DFT results

Within DFT-HSE06, Ba2V3O9 (P21) (+1% biaxial strain in the (001) plane) is found to have a maximum atom-resolved spin moment of 0.781 μ_B, a strain energy of 1.046 meV per atom and a mean in-plane stress (negative in compression) of 1.085 GPa.
NaRuF6 (P312) was studied in DD-RSH-CAM, where its maximum atom-resolved spin moment equals 2.127 μ_B.
CrAsSiO (P4/nmm) was studied in AM05, where its maximum atom-resolved spin moment equals 3.326 μ_B.
MnAlPb (Pnma) was studied in DFT-HSE06, where its maximum atom-resolved spin moment equals 4.319 μ_B.
Within r²SCAN+rVV10, AcCuTeO6 (P312) (sheared by +3.6% between the [11-20] and [0001] axes) is found to have a maximum atom-resolved spin moment of 1.035 μ_B, a strain energy of 3.534 meV per atom and a shear stress of 2.322 GPa.
Within TM, SrCuCl4 (I4/mcm) (remark: not the ground state) is found to have a maximum atom-resolved spin moment of 0.537 μ_B.
Within SCAN+rVV10, CaMnTe2O8 (C2/m) is found to have a maximum atom-resolved spin moment of 2.680 μ_B.
Within DFT-r2SCAN, BaFeSO6 (P312) is found to have a maximum atom-resolved spin moment of 1.706 μ_B.
Co2GeS4 (I-42m) was studied in DFT-PBEsol, where its maximum atom-resolved spin moment equals 1.151 μ_B.
NiRe2O8 (nickel perrhenate) (P-3m1) (under biaxial strain of +2% in the (0001) plane) was studied in RS-DDH, where its maximum atom-resolved spin moment equals 1.775 μ_B.
Within DFT-HSE06, corundum V2O3 (R-3c) (-3% biaxial strain in the (10-10) plane) is found to have a maximum atom-resolved spin moment of 1.639 μ_B. Measurements on unstrained V2O3 (R-3c) find an ordered moment of 1.2 μB (for V).
MnIn2S2Se2 (P1) was studied in DFT-HSE06, where its maximum atom-resolved spin moment equals 4.485 μ_B.
MoSSe (P21/m) (at the lattice parameters of SnSSe) was studied in DFT-HSE06, where its maximum atom-resolved spin moment equals 1.789 μ_B.
Within DFT-r2SCAN, Cs2PuBr3Cl3 (P1) is found to have a maximum atom-resolved spin moment of 4.387 μ_B.
paramontroseite vanadium dioxide (Pnma) (+2.4% biaxial (010) strain at constant perpendicular cell length) was studied in DFT-HSE06, where its maximum atom-resolved spin moment equals 0.897 μ_B, its strain energy equals 11.30 meV per atom and its mean in-plane stress (negative in compression) equals 6.942 GPa.
Within r²SCAN+rVV10, AgNi2AlO4 (I-42m) is found to have a maximum atom-resolved spin moment of 1.586 μ_B.
LaCoO3 (lanthanum cobaltite) (Imma) (at the lattice parameters of LaAlO3) was studied in DFT-HSE06, where its maximum atom-resolved spin moment equals 0.042 μ_B.
CdI2-type VI2 (P-3m1) (-1.5% uniaxial strain along [1-100]) was studied in HSE06+D3, where its maximum atom-resolved spin moment equals 2.698 μ_B, its strain energy equals 1.249 meV per atom and its uniaxial stress (+ tensile, − compressive) equals -0.784 GPa.
CaOsRuO6 (P312) was studied in PBEsol+SOC, where its maximum atom-resolved spin moment equals 0.000 μ_B.
NiWO4 (P2/c) was studied in PBEsol+SOC (remark: not the ground state), where its maximum atom-resolved spin moment equals 1.527 μ_B and its largest magnitude of the atomic orbital moment μ_L equals 0.157 μ_B. In the lab, it shows an ordered moment of 2.25 μB (for Ni, by neutron diffraction, on a single crystal).
Gd2Si2O7 (C2/m) (+1.5% biaxial strain in the (100) plane) was studied in r²SCAN+SOC, where its maximum atom-resolved spin moment equals 6.732 μ_B and its largest magnitude of the atomic orbital moment μ_L equals 0.004 μ_B.
ScCo4Au (F-43m) was studied in DFT-PBEsol, where its maximum atom-resolved spin moment equals 1.505 μ_B, its Poisson's ratio (Hill) equals 0.319, its longitudinal acoustic velocity (polycrystalline average) equals 5.289 km s⁻¹, its speed of sound (shear waves, polycrystal) equals 2.730 km s⁻¹ and its Debye temperature (elastic) equals 388.8 K.
Within DFT-r2SCAN, AlB2-type MnB2 (P6/mmm) (+3.38% shear strain between [0001] and [11-20]) (remark: doubtful: the result may have an error that comes from the set-up or the analysis) is found to have a maximum atom-resolved spin moment of 2.978 μ_B. Experiment gives unstrained MnB2 (P6/mmm) an ordered moment of 2.6 μB (powder, for Mn, neutron diffraction).
MnPtO3 (R-3) was studied in TASK, where its maximum atom-resolved spin moment equals 4.527 μ_B.
Within DFT (LDA), GdOH (P4/nmm) is found to have a maximum atom-resolved spin moment of 6.886 μ_B.
TmBi2O4I (P4/mmm) was studied in DFT-HSE06, where its maximum atom-resolved spin moment equals 1.976 μ_B.
Within TASK, CaMnCl6 (C2) is found to have a maximum atom-resolved spin moment of 3.376 μ_B.
Mg2NiO3 (Immm) (uniaxial strain ε = -1.5% along [100]) was studied in OFR2, where its maximum atom-resolved spin moment equals 1.509 μ_B, its strain energy equals 2.096 meV per atom and its uniaxial stress (+ tensile, − compressive) equals -4.719 GPa.
Within DFT-HSE06, MgNiO2 (I41/amd) (under biaxial strain of +1% in the (001) plane) (remark: not the ground state) is found to have a maximum atom-resolved spin moment of 1.748 μ_B, a strain energy of 2.108 meV per atom and a mean in-plane stress (negative in compression) of 3.571 GPa.
Within DFT-r2SCAN, AlCo3Pt2 (P2/m) (at the lattice parameters of FeCo3Pt2) is found to have a maximum atom-resolved spin moment of 1.986 μ_B.
Within WC, Ti4Co3Cu (Pmmm) (+4.5% shear strain between [100] and [010]) (remark: doubtful: the result may owe much to the strain of another method's geometry) is found to have a maximum atom-resolved spin moment of 0.699 μ_B.
Within PBEsol+U+SOC, LiFeO6Cl (P312) (remark: doubtful: the run may have ended in a false, metastable or unconverged electronic or spin state) is found to have a maximum atom-resolved spin moment of 2.097 μ_B and a largest magnitude of the atomic orbital moment μ_L of 0.037 μ_B.